Na2(BF4)F (space group I41/amd) by r²SCAN+rVV10 => formation energy -3.1 eV/atom
MgMnBr6 (space group R3) by r²SCAN+rVV10 => formation energy -1.1 eV/atom
Ca2PdIn (space group Fm-3m) by DFT-r2SCAN => formation energy -0.5 eV/atom
rock-salt potassium fluoride by DFT-r2SCAN => formation energy -2.9 eV/atom; vs measured: formation enthalpy -568.7 kJ/mol (298 K, thermochemical table)
caesium tungstate (space group P-3m1) by DFT-r2SCAN => formation energy -2.4 eV/atom
In2MoS2 (space group R3m) by r²SCAN+rVV10 => formation energy -0.5 eV/atom
LiSn2Se3 (space group Cmcm) by r²SCAN+rVV10 => formation energy -0.7 eV/atom
CsCuF4 (space group I4/mcm) by r²SCAN+rVV10 => formation energy -2.2 eV/atom
FrGeCl3 (space group R3m) by r²SCAN+rVV10 => formation energy -1.6 eV/atom
Th2Ag2TlPb (space group P3m1) by DFT-r2SCAN => formation energy -0.3 eV/atom
barium tellurite (space group R3m) by r²SCAN+rVV10 => formation energy -2.1 eV/atom
lead chlorobromide (space group P4/nmm) by DFT-r2SCAN => formation energy -1.2 eV/atom
CaCuScS3 (space group Cmcm) by DFT-r2SCAN => formation energy -1.8 eV/atom
YRh2Si2 (space group I4/mmm) by DFT-r2SCAN => formation energy -1.2 eV/atom
Ba7PbCl16 (space group Pmmm) by r²SCAN+rVV10 => formation energy -2.8 eV/atom
PbMo2O6 (space group Fm-3m) by DFT-PBEsol => formation energy -1.9 eV/atom
Na2Nb4O11 (space group Cm) by DFT-r2SCAN => formation energy -2.8 eV/atom
TlTaS2 (space group P63/mmc) by DFT-r2SCAN => formation energy -1.0 eV/atom
Pb3MgO4 (space group P63/m) by DFT-r2SCAN => formation energy -1.6 eV/atom
K2Hg3Se (space group P-62m) by DFT-r2SCAN => formation energy -0.5 eV/atom
lithium chromate(V) (space group P2/c) by r²SCAN+U => formation energy -2.1 eV/atom
WMo2Te6 (space group P-6m2) by HSE06+D3 => formation energy -0.2 eV/atom
TaNi3 (space group P21/m) by DFT-r2SCAN => formation energy -0.3 eV/atom
Nb3As2Se5 (space group I4mm) by DFT-HSE06 => formation energy -0.8 eV/atom